Formula, Space group, System, Method, Remark, Result, lab value
ZrIrCo, Imma, -, r2SCAN, -, ΔH_f -0.55 eV/atom, -
Mg2Cd3Hg3Se2Te6, P1, -, r2SCAN, -, cell volume per atom 33.4 Å^3/atom, -
HfO2, Pbcn, uniaxial [001] strain of -0.75%, MS-PBEl, -, effective mass of electrons 1.00 m_e, -
GaAl2Sb3, P3m1, "P3m1 ordering, 33% unlike pairs", PBEsol, -, ΔH_f -0.12 eV/atom, -
CrNi2Ga, P4/mmm, -, RPA@PBEsol, doubtful: it includes the strain energy of another functional's geometry, ΔH_f -0.16 eV/atom, -
Ba2PrRuO6, P4/mmm, "P4/mmm ordering, 67% unlike pairs", PBEsol, -, DOS within ~0.4 eV of E_F 0.585 states/eV per atom; spin polarisation of the electronic states near the Fermi level 12.80 %; largest atomic spin magnetic moment 1.178 Bohr magnetons; ΔE vs. Fm-3m order 62.92 meV per atom, "Ba2PrRuO6 (P21/c): ordered moment = 2.2 μB (powder, for Pr, 7 K, neutron diffraction)"
Y2Fe2CGe2, C2/m, -, BEEF-vdW, -, cell volume per atom 16.3 Å^3/atom, -
beta-NiZn, Pm-3m, -, OFR2, -, calculated E_gap 0.00 eV, -
Hf4CN2, P1, "P1 ordering, 25% unlike pairs", HSE06, -, calculated E_gap 0.00 eV, -
Sr4Sb2S, I4/mmm, -, PBEsol, -, "hole effective mass (harmonic mean over directions) 0.282 m_e; G_H 19.07 GPa; Young's modulus E in the Hill approximation 48.69 GPa; VRH Poisson's ratio 0.276; speed of sound (longitudinal, polycrystalline) 3.857 km s⁻¹", -
In3Ag2Co2Sb3, P3m1, at 8 GPa, LDA (VWN), -, DOS within ~0.2 eV of E_F 0.499 states/eV per atom, -
BaAl2Ga2O7, P63/m, at 3 GPa, PET-OMAD-S (machine-learned potential), -, cell volume per atom 12.0 Å^3/atom, -
TaAlCo3Ni, R3m, -, SOGGA, -, net magnetic moment μ 0.26 μB/atom, -
Nb2Co5NiAl4, I4/mmm, -, PBEsol, -, wavenumber of the lowest-lying optical phonon at the Brillouin zone centre (negative if imaginary) 135.4 cm-1, -
Cd3ZnS2Se2, P3m1, -, LDA, doubtful: it includes the strain energy of another functional's geometry, ΔH_f -0.60 eV/atom, -
Cd3Hg2SSe4, R3m, uniaxial [0001] strain of -1%, PET-MAD-S 1.6 (machine-learned potential), -, E(ε) − E(0) 0.554 meV per atom; uniaxial stress (tension positive) -0.596 GPa, -